DFT results

Ti2Nb5 [R-3m] | MACE-MPA-0 (machine-learned potential) | wavenumber of the lowest-lying optical phonon at the Brillouin zone centre (negative if imaginary) 89.01 cm⁻¹
SrMnGe [No. 129], under uniaxial strain of -2% in the [001] direction | GGA-PBEsol | volume 23.4 Å3/atom [lab value: unstrained SrMnGe (P4/nmm): volume = 24.26 Å³/atom (diffraction)]
Hf4N2AsSb [P-6m2] | DFT-LDA | D(E) averaged from about 0.2 eV below to about 0.2 eV above E_F 0.340 states/eV per atom
ordered Mg0.5Zn0.5S [No. 141] | r²SCAN | enthalpy of formation -1.17 eV/atom
Ir4N [No. 221] | vdW-DF-cx | ν (Hill average) 0.392 | polycrystalline P-wave velocity 4.676 km s⁻¹ | transverse elastic wave velocity in the polycrystal 1.974 km s⁻¹ | θ_D from elastic constants 280.8 K
HfTiNbPd [No. 99] | GGA-PBEsol | ρλ figure of merit for basal-plane transport 8.379 10⁻¹⁶ Ω m² | ν (Hill average) 0.344 | polycrystalline P-wave velocity 4.692 km s⁻¹ | transverse elastic wave velocity in the polycrystal 2.289 km s⁻¹ | θ_D from elastic constants 296.8 K
Cr2N [No. 194] | revTPSS | volume 9.1 Å3/atom [lab value: Cr2N (P-31m): volume = 9.97 Å³/atom (diffraction)]
ZnInAsTe [R3m] | N12-SX | calculated electronic band gap 0.97 eV
ordered TiSe0.5S0.5 [No. 74] | HSE (remark: doubtful: it relaxed to a cell whose proportions differ from the given one's by over 8%) | volume 19.0 Å3/atom
ordered Mg0.25Zn0.75Se [No. 25] | GGA-PBEsol | CBM effective mass 0.11 m_e
Cs2SnH6 [P-3m1] | GGA-PBEsol | elastic stiffness coefficient c33 21.38 GPa | elastic stiffness coefficient c44 11.15 GPa | ν (Hill average) 0.232 | polycrystalline P-wave velocity 2.747 km s⁻¹ | transverse elastic wave velocity in the polycrystal 1.622 km s⁻¹ | θ_D from elastic constants 207.6 K
SrSn2Te3 [P-3m1] | GGA-PBEsol (remark: without LO-TO splitting) | highest phonon wavenumber at q = 0 (without LO–TO splitting) 141 cm⁻¹
PbAg2SiSTe3 [Cm] | WC | calculated electronic band gap 0.72 eV
InB3As2Sb2 [No. 115] | PET-MAD-S 1.6 (machine-learned potential) | wavenumber of the lowest-lying optical phonon at the Brillouin zone centre (negative if imaginary) 68.32 cm⁻¹
Gd3ZrO [P-4m2], -1.5% uniaxial strain along [001] | HSE | volume 23.8 Å3/atom
BaZrO3 [No. 140], +3% [110]/[001] shear strain | HSE06+BSE | refractive index at 589 nm including excitonic effects 2.240
Hf6O [No. 162], at the lattice parameters of Ti6O | HSE | D(E) averaged from about 0.2 eV below to about 0.2 eV above E_F 0.309 states/eV per atom
PbMg2SeTe2 [No. 8] | GGA-PBEsol | calculated electronic band gap 1.35 eV
Zr2NbC2N [No. 139] | GGA-PBEsol | incompressibility 266 GPa
Y2Cu2Ga [No. 65] | MACE-MPA-0 (machine-learned potential) | Voigt–Reuss–Hill shear modulus 29.51 GPa | Young's modulus E in the Hill approximation 77.78 GPa | ν (Hill average) 0.318 | polycrystalline P-wave velocity 4.243 km s⁻¹ | transverse elastic wave velocity in the polycrystal 2.193 km s⁻¹ | θ_D from elastic constants 268.1 K
CsRbTeF6 [No. 143], +1% isotropic strain within the (0001) plane | HSE | calculated lowest direct bandgap 6.294 eV
KNaAsH [No. 156], at the lattice parameters of KNaPH | r²SCAN+D3(BJ)-ATM (remark: without LO-TO splitting) | highest phonon wavenumber at q = 0 (without LO–TO splitting) 1986 cm⁻¹
CaZrO3 [No. 148] | DD-RSH-CAM | calculated lowest direct bandgap 8.248 eV
CuIn [No. 194], under uniaxial strain of -3% in the [1-100] direction | r²SCAN | wavenumber of the lowest-lying optical phonon at the Brillouin zone centre (negative if imaginary) 106.8 cm⁻¹
Nb3B4 [No. 71], +4.5% [010]/[001] shear strain | GGA-PBEsol | wavenumber of the lowest-lying optical phonon at the Brillouin zone centre (negative if imaginary) 199.4 cm⁻¹
TiNbGa2 [P4/mmm] | PET-OMAD-S (machine-learned potential) | enthalpy of formation -0.42 eV/atom
TiWPtAl5 [No. 25] | PET-OMat-S (machine-learned potential) | incompressibility 137 GPa
Pd2B [No. 140] | r²SCAN | enthalpy of formation -0.09 eV/atom
K2OsO2Br3Cl [No. 42] | HSE (remark: doubtful: the cell and its end members may not have kept one structure) | ΔE_mix vs. I4/mmm K2OsO2Cl4 and I4/mmm K2OsO2Br4 2.552 meV/atom
ScRh3B2 [No. 191] | HSE | volume 12.4 Å3/atom
Bi4SOSe2Cl4 [No. 8], under uniaxial strain of +3% in the [001] direction | r²SCAN+D3(BJ) | lattice parameter a 22.78 Å | lattice constant b 3.930 Å | c lattice constant 7.757 Å | mass density 5.960 g cm⁻³ | average nearest-neighbor distance 2.602 Å | shortest Bi nearest-neighbour distance 2.183 Å
LaNiO4 [No. 2], under uniaxial strain of -1% in the [001] direction | HISS | magnetization M 0.17 μ_B/atom